Within MACE-MPA-0 (machine-learned potential), InAlN2 (P3m1) is found to have a mean atomic volume of 13.2 Å3/atom.
FeCo2BSn (P4/mmm, #123) was studied in DFT-PBE, where its mean atomic volume equals 11.7 Å3/atom.
Within DFT-PBE, BaSrPt2Al2 (Pmm2, #25) (2 + 2 superlattice) is found to have a mean atomic volume of 26.4 Å3/atom.
Within DFT-PBEsol, InGaSb2 (P3m1, #156) (1 + 1 superlattice) is found to have a mean atomic volume of 31.4 Å3/atom.
Mo4NiPtAg2 (Pmm2, #25) (1 + 1 superlattice) was studied in EAM (force field), where its mean atomic volume equals 16.4 Å3/atom.
Within DFT-PBEsol, Zn4S2TeSe (P-4m2) (2 + 2 superlattice) is found to have a mean atomic volume of 22.0 Å3/atom.
Within PET-OMAD-S (machine-learned potential), RbCuS2 (Cmcm, #63) is found to have a mean atomic volume of 30.9 Å3/atom.
TaNbPb2S4 (P-3m1, #164) (2 + 2 superlattice) was studied in PET-OMAD-S (machine-learned potential), where its mean atomic volume equals 21.3 Å3/atom.
Mg3Zn3S2Se4 (Pmn21, #31) (2 + 2 superlattice) was studied in DFT-PBEsol, where its mean atomic volume equals 23.0 Å3/atom.
AlInGa2SbAs3 (R3m) (1 + 1 superlattice) was studied in GFN1-xTB (tight binding), where its mean atomic volume equals 25.0 Å3/atom.
CdZnO2 (P4/mmm, #123) was studied in PW91, where its mean atomic volume equals 12.0 Å3/atom.
chalcopyrite silver gallium selenide was studied in DFT-PBEsol, where its mean atomic volume equals 24.5 Å3/atom. In experiments on it, the volume is 24.42 Å³/atom (diffraction).
Cu2PdSn (Pmn21, #31) was studied in PET-OMat-S (machine-learned potential), where its mean atomic volume equals 15.1 Å3/atom.
Fe2PdPtNi4 (Pmm2) (1 + 1 superlattice) was studied in EAM (force field), where its mean atomic volume equals 11.9 Å3/atom.
Within PET-OMat-S (machine-learned potential), CoPt2Ni (Pmmm, #47) is found to have a mean atomic volume of 13.4 Å3/atom.
PdNiSi2 (Pmn21, #31) was studied in DFT-PBEsol, where its mean atomic volume equals 13.3 Å3/atom.
Within DFT (LDA), europium digermanide (P6/mmm, #191) is found to have a mean atomic volume of 21.3 Å3/atom.
Within MACE-MPA-0 (machine-learned potential), BaCaAl4Pb2Si2 (P3m1, #156) (2 + 2 superlattice) is found to have a mean atomic volume of 26.0 Å3/atom.
MgZnCd2Se4 (Pm, #6) (1 + 1 superlattice) was studied in DFT-PBE, where its mean atomic volume equals 27.5 Å3/atom.
In2AlGaP2As2 (Pm) (1 + 1 superlattice) was studied in DFT-PBE, where its mean atomic volume equals 25.0 Å3/atom.
Within MACE-MPA-0 (machine-learned potential), Fe2TeSeS2 (Pm, #6) (1 + 1 superlattice) is found to have a mean atomic volume of 16.0 Å3/atom.
TiMo2RuCN (Imm2, #44) (1 + 1 superlattice) was studied in DFT-r2SCAN, where its mean atomic volume equals 11.9 Å3/atom.
Mo2SSe3 (P3m1, #156) was studied in PBE+D3(BJ), where its mean atomic volume equals 19.0 Å3/atom.
Within DFT-PBEsol, SnGeO4 (P-421m, #113) (2 + 2 superlattice) is found to have a mean atomic volume of 10.8 Å3/atom.
Li2NaSi (I4/mmm, #139) was studied in DFT-PBE, where its mean atomic volume equals 17.3 Å3/atom.
Within PET-OMat-S (machine-learned potential), Ti4CoNiCu2 (P4mm) (1 + 1 superlattice) is found to have a mean atomic volume of 13.9 Å3/atom.
WS2 (P63/mmc) was studied in DFT (LDA), where its mean atomic volume equals 17.1 Å3/atom. In the lab, it shows a volume of 17.68 Å³/atom (diffraction).
Within DFT-r2SCAN, Mg3SSe2 (I-4m2, #119) is found to have a mean atomic volume of 24.9 Å3/atom.
MoWGe2Si2 (Cmmm) (1 + 1 superlattice) was studied in DFT-PBEsol, where its mean atomic volume equals 14.4 Å3/atom.
TiReS2TeSe (P3m1, #156) (1 + 1 superlattice) was studied in rev-vdW-DF2, where its mean atomic volume equals 21.0 Å3/atom.
Within DFT-r2SCAN, zinc blende gallium phosphide is found to have a mean atomic volume of 20.6 Å3/atom. As measured, it has a volume of 20.24 Å³/atom (diffraction).
IrPd (P4/mmm) (1 + 1 superlattice) was studied in vdW-DF, where its mean atomic volume equals 15.5 Å3/atom.